Computed values

Q: What does DFT (r2SCAN) give for the (100) face of GaIn2As2Sb (#44) (8.6 Å film)?
A: The electron affinity χ is 3.83 eV.

Task: estimate the DFT (PBEsol) result for a (110) thin film of AlAs (about 8 Å thick).
Answer: electron affinity χ 4.35 eV

Task: estimate the DFT (PBE) result for the (11-20) face of ordered Cd0.5Hg0.5S (#156) (4.2 Å film).
Answer: electron affinity χ 3.92 eV

Q: What does WC give for the (010) surface of In2GaAl3P3As3 (Cm) (18.2 Å film)?
A: The electron affinity χ is 4.01 eV.

Q: What does DFT (r2SCAN) give for the (010) surface of GaAlAs2 (Cm) (4.0 Å film)?
A: The electron affinity χ is 3.65 eV.

Q: What does PBE+D3(BJ) give for a nanosheet of BiSbI6 (#146) (3 layers)?
A: The electron affinity χ is 3.93 eV.

Q: What does DFT (PBEsol) give for the (11-20) face of Ga2NAs (#156) (7.1 Å film)?
A: The electron affinity χ is 4.37 eV.

Q: What does hybrid DFT (HSE06) give for the (11-20) face of Mg3P2 (#164) (12.4 Å film)?
A: The electron affinity χ is 3.06 eV.

Task: estimate the DFT (PBE) result for the (010) face of ordered Ga0.2Al0.8P0.8As0.2 (#8) (5.9 Å film).
Answer: electron affinity χ 5.07 eV

Task: estimate the PBE+D3(BJ) result for a nanosheet of rhombohedral MoS2 (1 layer).
Answer: electron affinity χ 4.10 eV
Measurements on MoS2 (P63/mmc) find an electron affinity of 4 eV.

Task: estimate the HSE06@PBE result for a nanosheet of ordered Hf0.5Zr0.5S2 (#12) (1 layer).
Answer: electron affinity χ 4.87 eV

Task: estimate the DFT (PBEsol) result for the (11-20) surface of InGaZnO4 (R3m) (6.6 Å film).
Answer: electron affinity χ 4.74 eV

Q: What does r2SCANh give for a nanosheet of ZrSSe (#8) (1 layer) (remark: doubtful)?
A: The electron affinity χ is 5.05 eV.

Task: estimate the rSCAN result for a (10-10) thin film of Al5GaN6 (about 9 Å thick ({11-20} on the underlying hexagonal axes)).
Answer: electron affinity χ 2.84 eV

Task: estimate the PBE+D2 result for a sheet of CdP2SnS6 (R-3) (2 layers).
Answer: electron affinity χ 4.02 eV

Task: estimate the DFT (PBE) result for the (11-20) surface of Si2CGe (P3m1) (3.4 Å film).
Answer: electron affinity χ 4.14 eV

Task: estimate the DFT (PBEsol) result for the (10-10) face of Zn6As3BrCl2 (#157) (18.5 Å film).
Answer: electron affinity χ 4.45 eV

Q: What does DFT (PBE) give for the (0001) face of Mo3KS3 (#176) (4.4 Å film)?
A: The electron affinity χ is 3.93 eV.

Q: What does LAK give for the (010) face of BaNCSCl (#11) (9.3 Å film)?
A: The electron affinity χ is 1.39 eV.

Q: What does rev-vdW-DF2 give for a nanosheet of monoclinic InSe (2 layers)?
A: The electron affinity χ is 4.24 eV.
When InSe (layered, R3m) is measured, the electron affinity is 4.45 eV (few layers).

Q: What does DFT (PBE) give for a nanosheet of PtSnS4 (#10) (1 layer)?
A: The electron affinity χ is 4.87 eV.

Q: What does DFT (LDA) give for the (100) surface of TaNO (C2/m) (12.4 Å film)?
A: The electron affinity χ is 4.93 eV.

Q: What does DFT (r2SCAN) give for the (10-11) face of ilmenite NbNaO3 (13.4 Å film)?
A: The electron affinity χ is 2.58 eV.

Q: What does MS2 give for the (110) face of GaAs (22.0 Å film)?
A: The electron affinity χ is 4.10 eV.
When the (110) surface of GaAs (F-43m) is measured, the electron affinity is 4.07 eV (single crystal, (110) face, photoelectric threshold minus gap).

Task: estimate the DFT (PBE) result for the (110) face of SiO2 (#82) (12.5 Å film).
Answer: electron affinity χ 4.39 eV
Experimentally, SiO2 (phase not stated) has an electron affinity of 0.9 eV.

Q: What does DFT (PBE) give for the (100) face of ordered SrHf0.5Zr0.5O3 (#87) (8.7 Å film)?
A: The electron affinity χ is 2.24 eV.

Q: What does DFT (PBE) give for the (010) face of ordered Hf0.5Zr0.5O2 (#59) (5.3 Å film)?
A: The electron affinity χ is 1.86 eV.

Task: estimate the DFT (PBE) result for the (010) face of Zn2MgO3 (#44) (9.7 Å film).
Answer: electron affinity χ 4.34 eV

Q: What does PBEsol+D3(BJ) give for a neutral selenium antisite on the tellurium site (site 3 of 3) in a sheet of BiSb3Se3Te3 (20-atom cell) (remark: doubtful)?
A: The electron affinity χ is 4.53 eV.

Task: estimate the PBE0@PBE result for a nanosheet of ordered W0.5Mo0.5Se2 (#12) (1 layer).
Answer: electron affinity χ 2.99 eV

Q: What does DFT (LDA) give for the (110) face of BC8 Ge (4.9 Å film, hydrogen-capped)?
A: The electron affinity χ is 3.57 eV.

Task: estimate the RPBE result for the (111) surface of antifluorite Mg2Sn (Fm-3m) (15.6 Å film).
Answer: electron affinity χ 3.00 eV